formula	space group	case	observed	functional	remark	result
trigonal InAl2P2Sb	P3m1	on the lattice of InAl2P2As	-	DFT-LDA	-	electronic DOS in a window of about ±0.2 eV centered on the Fermi energy 0.160 states/eV per atom
Ti2ScN	P63/mmc	-	-	DFT-LDA	doubtful: it includes the strain energy of another functional's geometry	formation energy -1.11 eV atom⁻¹
cubic Mg3CdAg4	Im-3m	-	-	GGA-PBEsol	-	bulk modulus B_0 79 GPa
rock-salt CsF	Fm-3m	-3% biaxial strain in the (001) plane, other dimensions held	unstrained CsF (Fm-3m): band gap = 9.9 eV	GLLB-SC	-	computed band-gap energy 10.39 eV
GaAlSb2	P-4m2	-	Al0.5Ga0.5Sb (alloy, F-43m): Knoop hardness = 335 kgf/mm² (polycrystal)	GGA-PBEsol	-	C33 81.43 GPa; C44 38.32 GPa; ν_VRH 0.261; hardness (Vickers, empirical estimate) 4.577 GPa; aggregate compressional wave velocity V_P 4.372 km/s; transverse wave speed c_T in a polycrystalline solid 2.486 km/s
ScAgSe2	P-3m1	-	-	GGA-PBEsol	-	reciprocal of the direction-averaged inverse hole effective mass 0.233 m_0
BaCO3	R3m	+4.5% uniaxial strain along [0001]	-	MACE-MPA-0 (machine-learned potential)	-	energy difference ΔE with respect to the unstrained lattice 3.794 meV atom⁻¹; uniaxial stress (+ tensile, − compressive) 1.744 GPa
hexagonal TaTiC2	P-6m2	-	-	r²SCAN	-	V/N 12.6 Å^3/atom
FeB-type lanthanum monosilicide	-	-	-	DFT-LDA	-	electronic DOS in a window of about ±0.2 eV centered on the Fermi energy 0.820 states/eV per atom
B2 RuGa	-	-	-	GGA-PBEsol	-	electronic DOS in a window of about ±0.2 eV centered on the Fermi energy 0.868 states/eV per atom; mean Fermi velocity ⟨v_F⟩ 4.934 10⁵ m/s; modulus of rigidity (Hill average) 103.3 GPa; E_VRH 269.0 GPa; C11 331.1 GPa; C12 174.9 GPa
tetragonal MoCoRhCu	I-4m2	-	-	PET-OMat-S (machine-learned potential)	-	lowest zone-center optical phonon frequency (negative if imaginary) 145.2 1/cm
tetragonal Ta2Be	I4/mcm	-	-	GGA-PBE	-	electronic DOS in a window of about ±0.2 eV centered on the Fermi energy 0.689 states/eV per atom
pyrite-type RuS2	Pa-3	-	-	PET-OMAD-S (machine-learned potential)	without LO-TO splitting	ω_max(Γ) 420 1/cm
β-SrCN2	R-3m	+1.6% biaxial strain in the (0001) plane, other dimensions held	-	GGA-PBEsol	-	mean nearest-neighbour (NN) spacing 1.590 Å; minimum first-shell coordination distance d_min of Sr 2.641 Å; maximum distance from Sr to its first-shell neighbors 2.641 Å
perovskite cesium calcium fluoride	-	-	-	optB88-vdW	doubtful	reciprocal of the direction-averaged inverse hole effective mass 3.611 m_0
hexagonal VTaC2	P-6m2	-	-	r²SCAN	-	resistivity–mean free path product in the basal plane 11.35 10⁻¹⁶ Ω m²; c-axis resistivity scaling figure of merit (ρ_0λ) 5.853 10⁻¹⁶ Ω m²